crystal	symmetry	case	theory	result	lab value
Au1 Co1 In3	P3m1, no. 156	-	r²SCAN	lattice constant a 4.515 Å; lattice parameter c 5.534 Å; D_calc 10.21 g/cm³; ⟨dNN⟩ 2.701 Å; min. In–1NN distance 2.648 Å; distance from indium to the furthest atom in its first coordination sphere 3.060 Å	-
O6 Pb1 Ru1 Te1	P312, no. 149	-2% biaxial strain parallel to (0001)	HSE	lattice constant a 5.129 Å; lattice parameter c 5.534 Å; D_calc 7.004 g/cm³; ⟨dNN⟩ 1.998 Å; min. Te–1NN distance 1.921 Å; distance from tellurium to the furthest atom in its first coordination sphere 1.921 Å	-
keutschite (AgCu2AsS4)	-	-	r²SCAN	lattice constant a 5.530 Å; lattice parameter c 10.17 Å; D_calc 4.676 g/cm³; ⟨dNN⟩ 2.287 Å	-
Mg2LaAs2	P-3m1	-	GGA-PBEsol	lattice constant a 4.357 Å; lattice parameter c 7.165 Å; D_calc 4.755 g/cm³; ⟨dNN⟩ 2.730 Å	-
ScInZnSe3	Cmcm	-	r²SCAN	lattice constant a 3.939 Å; b 14.52 Å; lattice parameter c 10.43 Å; D_calc 5.146 g/cm³; ⟨dNN⟩ 2.632 Å; min. Se–1NN distance 2.416 Å	-
NaZr2BiTe2	R-3m	at 1.5 GPa	r²SCAN	lattice constant a 4.177 Å; lattice parameter c 32.52 Å; D_calc 6.788 g/cm³; ⟨dNN⟩ 2.977 Å; min. Na–1NN distance 3.157 Å; distance from sodium to the furthest atom in its first coordination sphere 3.157 Å	-
Ga1 S1 Se1 Tl1	P6_3mc, no. 186	+1.2% biaxial strain parallel to (0001)	rVV10	lattice constant a 3.969 Å; lattice parameter c 16.11 Å; D_calc 5.820 g/cm³; ⟨dNN⟩ 2.590 Å; min. Tl–1NN distance 2.690 Å; distance from thallium to the furthest atom in its first coordination sphere 2.730 Å	-
In4Al3P7	R3m	-	HSE	lattice constant a 4.041 Å; lattice parameter c 69.44 Å; D_calc 3.841 g/cm³; ⟨dNN⟩ 2.438 Å	-
As2 Mg1 Pb2	C2/m, no. 12	-	GGA-PBEsol	lattice constant a 7.102 Å; b 4.113 Å; lattice parameter c 9.160 Å; D_calc 7.568 g/cm³; ⟨dNN⟩ 2.820 Å; mean bond length at the Pb site for 3-fold coordination 2.839 Å	-
ZnCN2	I-42d	-	r²SCAN	lattice constant a 8.786 Å; lattice parameter c 5.411 Å; D_calc 3.352 g/cm³; ⟨dNN⟩ 1.412 Å; min. N–1NN distance 1.223 Å; distance from nitrogen to the furthest atom in its first coordination sphere 1.223 Å	a = 8.805, c = 5.433 Å (293 K, diffraction)
Ba4 Se1 Te3	Cmmm, no. 65	-1.6% biaxial strain parallel to (001)	r²SCAN	lattice constant a 9.694 Å; b 13.70 Å; lattice parameter c 4.979 Å; D_calc 5.078 g/cm³; ⟨dNN⟩ 3.403 Å; min. Te–1NN distance 3.426 Å	-
Ba2 Ge1 Sn1	Amm2, no. 38	+1.5% biaxial strain parallel to (001)	r²SCAN	lattice constant a 4.582 Å; b 5.333 Å; lattice parameter c 12.22 Å; D_calc 5.183 g/cm³; ⟨dNN⟩ 3.213 Å; min. Ge–1NN distance 2.846 Å	-
Ca3BSbO3	P63/mmc	-	r²SCAN	lattice constant a 5.132 Å; lattice parameter c 12.78 Å; D_calc 3.427 g/cm³; ⟨dNN⟩ 1.997 Å	-
Ag1 Br3	R-3m, no. 166	-	r²SCAN	lattice constant a 4.237 Å; lattice parameter c 24.23 Å; D_calc 4.596 g/cm³; ⟨dNN⟩ 2.641 Å	-
Ca2 La1 O6 Ta1	R-3, no. 148	+1.6% biaxial strain parallel to (0001)	r²SCAN	lattice constant a 6.021 Å; lattice parameter c 14.10 Å; D_calc 5.582 g/cm³; ⟨dNN⟩ 2.122 Å; min. Ca–1NN distance 2.362 Å; distance from calcium to the furthest atom in its first coordination sphere 2.513 Å	-
NaBa2SbO	P4/mmm	-	r²SCAN	lattice constant a 5.397 Å; lattice parameter c 4.924 Å; D_calc 5.040 g/cm³; ⟨dNN⟩ 2.795 Å	-
Cd1 Mg1 S2	P3m1, no. 156	ε_[1-100] = -3%, uniaxial	r²SCAN	lattice constant a 4.015 Å; lattice parameter c 6.669 Å; D_calc 3.505 g/cm³; ⟨dNN⟩ 2.467 Å; min. Mg–1NN distance 2.446 Å; distance from magnesium to the furthest atom in its first coordination sphere 2.464 Å	-
Au3 Bi1 Sb2 Sn6	C2/m, no. 12	ε_[001] = +0.75%, uniaxial	r²SCAN	lattice constant a 7.323 Å; b 12.72 Å; lattice parameter c 7.172 Å; D_calc 9.299 g/cm³; ⟨dNN⟩ 2.886 Å; min. Sn–1NN distance 2.810 Å	-
S3 Te2 Zn5	R3m, no. 160	-	r²SCAN	lattice constant a 4.023 Å; lattice parameter c 49.25 Å; D_calc 4.894 g/cm³; ⟨dNN⟩ 2.409 Å	-
Al1 Ca1 Mg1	P-62m, no. 189	-	r²SCAN	lattice constant a 7.938 Å; lattice parameter c 4.241 Å; D_calc 1.967 g/cm³; ⟨dNN⟩ 3.029 Å	-
Al2 As3 Ga1	I-4m2, no. 119	ε_[001] = +2%, uniaxial	r²SCAN	lattice constant a 3.990 Å; lattice parameter c 17.35 Å; D_calc 4.191 g/cm³; ⟨dNN⟩ 2.462 Å; min. Ga–1NN distance 2.465 Å; distance from gallium to the furthest atom in its first coordination sphere 2.465 Å	-
ZnHgS2	Pmn21	-1.5% biaxial strain in the (001) plane	HSE	lattice constant a 3.951 Å; b 6.908 Å; lattice parameter c 6.955 Å; D_calc 5.775 g/cm³; ⟨dNN⟩ 2.387 Å; min. Zn–1NN distance 2.355 Å	-
Al1 C2 Hf1	P4/mmm, no. 123	ε_[001] = -1.2%, uniaxial	r²SCAN	lattice constant a 3.209 Å; lattice parameter c 4.403 Å; D_calc 8.403 g/cm³; ⟨dNN⟩ 2.202 Å; min. C–1NN distance 2.202 Å; distance from carbon to the furthest atom in its first coordination sphere 2.269 Å	-
Al5 Ga1 N4 P2	P3m1, no. 156	external pressure of 3 GPa	r²SCAN	lattice constant a 3.316 Å; lattice parameter c 16.41 Å; D_calc 3.427 g/cm³; ⟨dNN⟩ 1.967 Å; min. Ga–1NN distance 1.968 Å; distance from gallium to the furthest atom in its first coordination sphere 2.192 Å	-